Calculated properties

According to MACE-MPA-0 (machine-learned potential), coesite (SiO2) (C2/c) (remark: without LO-TO splitting) has a highest zone-center phonon frequency of 1176 cm⁻¹. Measurements on SiO2 (P42/mnm) find a highest zone-centre phonon of 966.2 cm⁻¹ (Raman).
According to GGA-PBEsol, NbMoO5 (I4mm) has a formation energy of -2.19 eV per atom.
At the PET-OMat-S (machine-learned potential) level, 3R-LiTiS2 (R-3m) shows a volume of 16.1 Å³ per atom. Experiment gives LiTiS2 (P-3m1) a volume of 16.03 Å³/atom (diffraction).
According to GGA-PBE, ZnBi2O6 (Pmn21) (+1.2% uniaxial strain along [010]) has a longest distance from Bi to its first shell of neighbours of 2.222 Å and a mean transverse strain of -0.287 %.